RbPb2PBr2 (P-6m2) by RPBE (remark: without LO-TO splitting) -> maximum zone-center phonon frequency (no LO-TO splitting) 197 1/cm
Al₄PSb₃ (Pmm2), ε_biax = +2% in the (001) plane, all other strains zero by DFT (PBEsol) (remark: doubtful) -> orientationally averaged effective hole mass (harmonic average) 0.357 m_0
Ge₂SSe, 2D form by HSE06 hybrid DFT -> E_vac − E_VBM 5.00 eV
NbP (P6₃/mmc) by DFT (PBEsol) -> E_f -0.58 eV atom⁻¹
RuSi (F-43m) by r2SCAN meta-GGA -> V/N 18.5 Å³ per atom
rocksalt YN by GW (G0W0@PBE) -> theoretical minimum direct energy gap 1.106 eV [experiment: smallest direct gap 1.45 eV (powder, optical absorption edge)]
MgZnSe₂ (Pmn2₁) by PET-OMat-S (machine-learned potential) -> V/N 25.3 Å³ per atom
InGa₂Sb₃ (P6₃mc) by DFT (PBEsol) -> E_f -0.07 eV atom⁻¹
ZrV₃O₈ (P-4m2) by DFT (PBE) (remark: doubtful) -> largest single-site spin moment (m_max) 1.107 μ_B
rock-salt AlAs (Fm-3m) by GFN1-xTB (tight binding) -> V/N 16.6 Å³ per atom [experiment: AlAs (F-43m): volume 22.67 Å³/atom (diffraction)]
LiFeN (P63mc), +1.5% uniaxial strain along [0001] by vdW-DF-C09 -> V/N 10.6 Å³ per atom
CSi₇ (Pm), ε = -4.5% along [100], all other strain components zero by r2SCAN meta-GGA -> theoretical bandgap 0.00 eV